Compound, Space group, System, lab value, Method, Remark, Result
Ti7CN6, "R-3m, #166", -, -, DFT-PBE, -, N(E) within ~0.4 eV of EF 0.381 states/eV per atom
SnOS, P213, "(001) surface, 11.5 Å film", -, revTPSS, -, computed minimum direct band gap 1.234 eV
beta-WSi2 (11-20) surface, -, 7.6 Å film, -, PET-MAD-S 1.6 (machine-learned potential), -, surface energy 2.2 J/m²
Al, -, "film with its surfaces parallel to the (311) planes, about 11 Å thick, with Ag for the outermost Al", -, RPBE, -, workfunction 3.8 eV
Ga2BAs3 (11-20) surface, "P3m1, #156", 3.9 Å film, -, DFT-r2SCAN, -, ⟨dNN⟩ 2.188 Å; vertical distance between the film's topmost and bottommost nuclei 2.668 Å; minimum atomic pair distance r_min 1.974 Å
Al2Ga2PBi2Sb, "C2, #5", -, -, DFT-PBEsol, -, mean atomic volume 28 Å3/atom
V2Al5, "P4/mbm, #127", -, -, DFT-PBEsol, -, N(E) within ~0.4 eV of EF 0.593 states/eV per atom
L12 TiCo3, Pm-3m, -, volume 11.80 Å³/atom (diffraction), PET-OMat-S (machine-learned potential), -, mean atomic volume 11 Å3/atom
BeZn3S3Se (11-20) surface, "R3m, #160", 9.4 Å film, -, DFT-PBEsol, -, ⟨dNN⟩ 2.215 Å; vertical distance between the film's topmost and bottommost nuclei 8.427 Å; minimum atomic pair distance r_min 2.015 Å
TlMgCl3, "P63/mmc, #194", -, -, DFT-PBEsol, -, enthalpy of formation -1.5 eV atom⁻¹
TiPtSi, "Pnma, #62", -, -, PET-OMat-S (machine-learned potential), -, enthalpy of formation -1.0 eV atom⁻¹
LiCaMg3B3N6, "R-3m, #166", -, -, rev-vdW-DF2, doubtful: it includes the strain energy of another functional's geometry, alloy formation enthalpy from the Im-3m parent compounds LiCa4B3N6 and LiMg4B3N6 -27.34 meV/atom
NbMoSe2Te2, "P-6m2, #187", "As at the Te position (AsTe), 1 in 8", -, PBE+D3(BJ), -, cell parameter a 3.367 Å; lattice constant c 13.40 Å; mean dopant-site bond length (CN = 3) 2.614 Å; volume change per atom -1.618 %
AuCu3-type YSn3 (111) surface, -, 13.4 Å film, -, WC, doubtful, N(E) within ~0.2 eV of EF 0.583 states/eV per atom
Li2VAlO4 (100) surface, "Pmmn, #59", 10.1 Å film, -, DFT-PBEsol, -, ⟨dNN⟩ 1.853 Å; vertical distance between the film's topmost and bottommost nuclei 8.360 Å; minimum atomic pair distance r_min 1.762 Å
Ni2SeTe, "R3m, #160", "2D sheet, 2 layers", -, PBE+D3(BJ), -, ⟨dNN⟩ 2.369 Å; thickness between the outermost atoms 9.760 Å; mean interlayer distance 6.216 Å
CoAg2Sn2, P-6m2, -, -, PET-OMat-S (machine-learned potential), -, lowest ω_opt(Γ) (< 0 if imaginary) 75.50 cm^-1
TiO2 (anatase), -, -, "TiO2 (rutile, P42/mnm): Young's modulus 283 GPa (ceramic); TiO2 (tetragonal): shear modulus 113 GPa (polycrystal, 293 K)", rigid-ion Morse (force field), -, arithmetic mean of the Voigt and Reuss shear moduli 80.16 GPa; Hill Young's modulus EH 210.7 GPa; elastic constant C11 347.5 GPa; elastic constant C12 148.9 GPa; elastic constant C13 140.2 GPa; elastic constant C33 210.2 GPa
LaRu2P2 (101) surface, "I4/mmm, #139", 11.3 Å film, -, r²SCAN+rVV10, -, N(E) within ~0.2 eV of EF 0.677 states/eV per atom
Sr4Li4Al3Sn, "P3m1, #156", -, -, DFT-PBEsol, -, enthalpy of formation -0.2 eV atom⁻¹
ZrV2H4, I41/a, -, -, DFT-PBE, -, computed VBM–CBM gap 0.0 eV
Al2In2P2AsSb, "Pmm2, #25", -, -, DFT-r2SCAN, -, electron effective mass m* 0.12 m₀
SnPtSe4, C2/m, "sheet, 2 layers", -, optB88-vdW, -, computed minimum direct band gap 0.863 eV
Ge5STe4, Cm, -, -, DFT-PBE, -, mean atomic volume 27 Å3/atom
Hf2Ag (001) surface, "I4/mmm, #139", 17.7 Å film, -, DFT-PBEsol, -, ⟨dNN⟩ 2.956 Å; vertical distance between the film's topmost and bottommost nuclei 15.55 Å; minimum atomic pair distance r_min 2.940 Å
LaScSb, "I4/mmm, #139", "neutral Sc-on-La antisite defect (ScLa), 30-atom cell, from the pure elements", -, DFT-r2SCAN, doubtful: it includes the strain energy of another functional's geometry, defect formation enthalpy ΔHf 0.7 eV
WS2, "P63/mmc, #194", "2D sheet, 1 layer", -, DFT (LDA), -, harmonic average of the effective mass of holes over crystal directions 0.419 m₀
lacunar spinel Mo4GaSe8, -, "neutral Mo-on-Se antisite defect (MoSe) (4-fold site), 26-atom cell", -, DFT-PBE, -, net spin magnetisation per cell 0.000 μB; maximum atom-resolved spin moment 0.000 μB
alpha-CsReO4, I41/amd, -, -, DFT-PBEsol, -, computed VBM–CBM gap 4.3 eV
SiGe, "P21/m, #11", "Bi at the Ge position (BiGe) (next to 3 Ge and 1 Si), under +2% of biaxial strain in the (001) plane ({110} on the underlying cubic axes), 1 in 16", -, DFT-r2SCAN, doubtful: it includes the strain energy of another functional's geometry, energy of substitution 1.5 eV
AlPb, P4/mmm, -, -, DFT-PBEsol, doubtful: the cell and its end members may not have kept one structure, mixing energy relative to Pb and Al in the Fm-3m structure 265.9 meV/atom
Tl2O, "R-3m, #166", "2D sheet, 2 layers", -, DFT (LDA), -, computed minimum direct band gap 0.859 eV